First-principles data

As measured, unstrained BN (3-layer polytype, R3m) has an optical gap of 5.95 eV (8 K, micro-photoluminescence). r-BN in R3m (ε_[11-20] = +1.5%, uniaxial) was studied in rMGGAC, where its calculated band gap equals 5.0 eV.
Ir2TiSc in Cmmm (in the unit cell of ScHfIr2) was studied in mBEEF, where its calculated band gap equals 0.0 eV.